Calculated properties

SnMgAg2S4 (No. 121) by M11 → calculated band gap 6.25 eV
La2AsTe (No. 67) by PBEsol → bulk modulus 66 GPa
ordered Ta0.8Nb0.2Se2 (No. 8) by r2SCAN (remark: doubtful: it includes the strain energy of another functional's geometry) → formation energy -0.94 eV/atom
In2Te (Cm) by HSE06 (remark: doubtful: it includes the strain energy of another functional's geometry) → formation energy -0.17 eV/atom [experiment: In2Te (phase not stated): formation enthalpy -19 kcal/mol (298 K)]
CdPb3SeTe3 (No. 8), at 6 GPa by PBEsol (remark: doubtful: the gap is so narrow that the bands may be crossed or inverted) → calculated band gap 0.08 eV
Sn2Ge5Se7 (R-3m), +1.5% biaxial strain in the (0001) plane by r2SCAN → calculated band gap 0.00 eV
Co3NbTe4 (No. 215) by SG4 → calculated band gap 0.00 eV
C4H4GaI3N2 (No. 2), +1.6% biaxial strain in the (001) plane by HSE06+D3(BJ) → calculated band gap 3.34 eV
PdCoMnV (No. 47), on the lattice of VMnCoNi by mBEEF (remark: doubtful) → calculated band gap 0.00 eV
K2Cd2STeSe (Cm), +1.5% biaxial strain in the (001) plane by HSE06 → longest distance from Se to its first shell of neighbours 2.745 Å, strain normal to the (001) plane -1.256 %
Pd4V3Ta (No. 38) by PET-OMAD-S (machine-learned potential) → volume 14.4 Å³/atom
Sn2CdBaO6 (No. 155) by HSE06 → calculated smallest direct gap 2.507 eV
AlYCO (No. 166) by PBEsol → hole mass (harmonic mean over directions) 0.403 m_e, shear modulus (Hill average) 108.7 GPa, Young's modulus (Hill average) 266.6 GPa, elastic constant C11 311.6 GPa, elastic constant C12 76.65 GPa
LaAsO4 (I41/amd), -2% biaxial strain in the (001) plane by MACE-MPA-0+D3(BJ) (machine-learned potential) → energy relative to the unstrained cell 7.357 meV/atom, mean in-plane stress, positive in tension -4.033 GPa
C14H4Br10 (No. 2) by rVV10 → hole mass (harmonic mean over directions) 2.230 m_e
orthorhombic PbCsBr3, -1.5% biaxial strain in the (010) plane by r2SCAN → hole mass (harmonic mean over directions) 1.464 m_e, energy relative to the unstrained cell 1.430 meV/atom, mean in-plane stress, positive in tension -0.361 GPa [experiment: unstrained PbCsBr3 (Pnma): hole mass 0.24 m_e (single crystal, angle-resolved photoelectron spectroscopy)]
titanite-type CaGe2O5 (No. 15) by GLLB-SC → calculated band gap 5.14 eV
Ni3CoCa2 (No. 12), +1.2% uniaxial strain along [010] by HSE06 → magnetic moment 0.09 μB/atom
ZnAu6Sc (No. 123) by SevenNet-l3i5 (machine-learned potential) → formation energy -0.35 eV/atom
Nb5Mo4 (P-3m1) by PET-OMat-S (machine-learned potential) → formation energy -0.09 eV/atom
Ir6MnTa (No. 123), spins parallel by r2SCAN → largest spin moment on one atom 3.656 μB
RuMo4Ti5 (No. 123) by r2SCAN+rVV10 → density of states within about 0.2 eV of the Fermi level 1.282 states/eV per atom
Co6Ta7 (No. 166), +1% biaxial strain in the (0001) plane, other dimensions held by SevenNet-l3i5 (machine-learned potential) → energy relative to the unstrained cell 4.437 meV/atom, mean in-plane stress, positive in tension 4.811 GPa
PdTe5 (C2/m), +1% biaxial strain in the (001) plane by HSE06 → density of states within about 0.2 eV of the Fermi level 0.082 states/eV per atom
BaKSb (No. 216) by SOGGA → shear modulus (Hill average) 9.64 GPa, Young's modulus (Hill average) 25.08 GPa, elastic constant C11 36.70 GPa, elastic constant C12 13.22 GPa, elastic constant C44 8.45 GPa
BeMg3S2Se2 (R3m), -1.5% biaxial strain in the (10-10) plane by HSE06 → lattice constant c 38.90 Å, density 2.867 g/cm³, mean distance to the nearest neighbour 2.353 Å, shortest distance from Mg to its first shell of neighbours 2.414 Å, longest distance from Mg to its first shell of neighbours 2.528 Å, strain normal to the (10-10) plane 2.357 %
PdMn2Ti3 (No. 123) by OFR2 (remark: doubtful: it includes the strain energy of another functional's geometry) → formation energy -0.44 eV/atom
SnAgGe2Te4 (No. 10), -0.75% uniaxial strain along [010] by r2SCAN → volume 27.1 Å³/atom
VFeNi4 (Cmmm) by PBEsol+DMFT → largest lasting moment of a d shell in the paramagnet 0.939 μB, largest instantaneous moment of a d shell 1.979 μB, mass enhancement of the quasiparticles 1.877
ordered Cd0.6Mg0.4Se0.8Te0.2 (No. 160) by BEEF-vdW → hole mass (harmonic mean over directions) 0.289 m_e
Sn2Mn2Yb (No. 139) by MS-B86bl (remark: not the ground state; doubtful) → volume 23.3 Å³/atom
Re3Fe (P63/mmc) by PBEsol → volume 13.5 Å³/atom